Mg3CdTe4 in P-43m, under 2 GPa pressure; M11; calculated band gap Eg: 7.2 eV [experiment: Mg3CdTe4 (alloy, F-43m): band gap 2.8 eV (film)]